Calculated properties

PBEsol run on ordered Cs0.5K1.5AuBi in Pm finished: transverse wave speed cT in a polycrystalline solid = 1.036 km s⁻¹, elastic Debye temperature θD = 104.1 K
r²SCANh run on chalcopyrite AgAlS2, at 1 GPa finished: computed minimum direct band gap = 3.234 eV; vs measured: AgAlS2 (chalcopyrite, I-42d) at ambient pressure: band gap = 3.13 eV
r2SCAN run on ordered Sr2PBr0.5I0.5 in R-3m finished: static relative permittivity = 10.8
HSE06 run on TiNbCSi in Pmm2 finished: average volume per atom = 13.8 Å³/atom
HSE06 run on Ta2SbAsO10 in P-4 (remark: doubtful: it includes the strain energy of another functional's geometry) finished: alloy formation enthalpy from the P4/n parent compounds TaAsO5 and TaSbO5 = 20.56 meV atom⁻¹
HISS run on Sn3GeO8 in R-3 finished: computed band-gap energy = 4.16 eV
PET-OMat-S (machine-learned potential) run on niobium molybdenum silicide Nb4MoSi in Cmmm finished: transverse wave speed cT in a polycrystalline solid = 2.579 km s⁻¹, elastic Debye temperature θD = 336.5 K
r2SCAN run on lead tin oxide Pb3SnO6 in R-3 finished: min. optical phonon freq. at Γ (imag. as negative) = 65.13 cm-1
PET-MAD-S 1.6 (machine-learned potential) run on Ga7P2As2Sb3 in I-4m2 (remark: without LO-TO splitting) finished: highest Γ-point phonon frequency = 344 cm-1
optB88-vdW run on HgSb2Se2Cl2 in C2/m finished: harmonic average of the effective mass of holes over crystal directions = 0.094 m_e, G_VRH = 10.97 GPa, Hill-averaged Young's modulus = 29.34 GPa, ν_VRH = 0.337, longitudinal sound velocity vl (polycrystalline) = 2.764 km s⁻¹
r2SCAN run on InAs in P42/mnm finished: average volume per atom = 30.0 Å³/atom; vs measured: InAs (F-43m): volume = 27.79 Å³/atom (diffraction)
GW (G0W0@HSE06) run on ordered K0.5Rb0.5AlSe2 in Pm, on the lattice of KRbAl2S4 finished: computed band-gap energy = 4.66 eV
BLYP run on InScMo2O8 in P-3m1 (remark: without LO-TO splitting) finished: highest Γ-point phonon frequency = 929 cm-1
PBEsol run on tantalum niobium carbide TaNb2C3 in P4/nmm finished: bulk resistivity at room temperature = 18.3 uOhm cm
MS-PBEl run on ordered In0.75Al0.25P0.75As0.25 in Cm finished: computed band-gap energy = 1.10 eV
PBEsol run on chalcopyrite CdGeP2 in I-42d finished: formation energy = -0.10 eV per atom; vs measured: formation enthalpy = -97.2 kJ/mol